Simulation summary

1. tetragonal NaLi2CuMoSe4 [P-42m]: DFT (PBE) (remark: not the ground state) volume 25.7 Å³ per atom
2. tetragonal MgGeSi2As4 [I-4]: DFT (PBEsol) volume 23.1 Å³ per atom
3. orthorhombic NbTi2Si6 [C222]: DFT (PBE) volume 14.4 Å³ per atom
4. Bi2InSbSe6 [R3m]: DFT (LDA) volume 26.6 Å³ per atom
5. monoclinic PdNi3Ge2Si2 [Pm], -1% biaxial strain in the (001) plane: DFT (PBEsol) volume 13.1 Å³ per atom
6. trigonal YScAlN3 [P3m1]: DFT (PBE) volume 11.6 Å³ per atom
7. hexagonal Cs2Mn3N2Se [P6/mmm]: DFT (PBE) (remark: not the ground state; doubtful) volume 32.8 Å³ per atom
8. hexagonal Ba3CrN3 [P63/m], at 5 GPa: DFT (PBE) volume 21.4 Å³ per atom
9. trigonal CoPdCu [P-3m1]: DFT (PBEsol) volume 12.3 Å³ per atom
10. tetragonal RuCo2Pt3Ni2 [P4mm]: MACE-MPA-0 (machine-learned potential) volume 13.2 Å³ per atom
11. 15R-carborundum [R3m]: PET-OMAD-S (machine-learned potential) volume 10.3 Å³ per atom [experiment: SiC (P3m1): volume 10.35 Å³/atom (diffraction)]
12. tetragonal HfZr3Se8 [P-42m]: DFT (PBE) volume 24.1 Å³ per atom
13. Sc4AlN5 [I4/mmm], at 2.5 GPa: DFT (r2SCAN) volume 10.7 Å³ per atom
14. orthorhombic Ti3Zn [Pmm2], -0.75% biaxial strain in the (001) plane: WC volume 15.8 Å³ per atom
15. hexagonal Al3CuS3Te2 [P-62m]: DFT (PBEsol) volume 27.8 Å³ per atom
16. CsGeClI2 [P4/mmm]: DFT (r2SCAN) volume 37.9 Å³ per atom
17. In3AlSb2As2 [C2], +1.6% biaxial strain in the (100) plane: DFT (r2SCAN) volume 30.6 Å³ per atom
18. tetragonal Sc2AsPO8 [I-4m2], +3% uniaxial strain along [100]: DFT (PBE) volume 11.7 Å³ per atom
19. orthorhombic TiVSi2 [Pmmm]: SCAN volume 13.7 Å³ per atom
20. β-quartz silicon dioxide, +3% biaxial strain in the (0001) plane: DFT (PBEsol) volume 14.1 Å³ per atom [experiment: unstrained SiO2 (P6222): volume 13.23 Å³/atom (diffraction)]
21. cubic MoCoSi [F-43m], -3% biaxial strain in the (001) plane: DFT (PBE) volume 13.9 Å³ per atom
22. AlB5P6 [Amm2]: GFN1-xTB (tight binding) volume 17.6 Å³ per atom
23. tetragonal La2Pd3IrSn4 [P4mm]: PET-MAD-S 1.6 (machine-learned potential) volume 22.5 Å³ per atom
24. SnSi3 [Fmm2]: LAK volume 25.3 Å³ per atom